Benchmark for LiCu3TiTe4 (P-43m)

Lattice constant a: calculated: DFT (r2SCAN) 6.087 Å; hybrid DFT (HSE06) 6.123 Å | expt.: 5.983 Å (single crystal, 293 K, single-crystal X-ray diffraction)
Band gap: calculated: DFT (r2SCAN) 1.19 eV; WC 0.99 eV; HSEsol+SOC 1.64 eV; rSCAN 1.18 eV; HLE16 1.12 eV; DFT (PBEsol) 0.99 eV; HISS 2.03 eV; PBEsol0 2.44 eV; rev-vdW-DF2 0.96 eV; r2SCAN+SOC 1.11 eV; r2SCAN+rVV10 1.17 eV; MS-B86bl 1.14 eV; hybrid DFT (HSE06) 1.76 eV; HLE17 1.16 eV | expt.: 1.34 eV (powder, diffuse reflectance)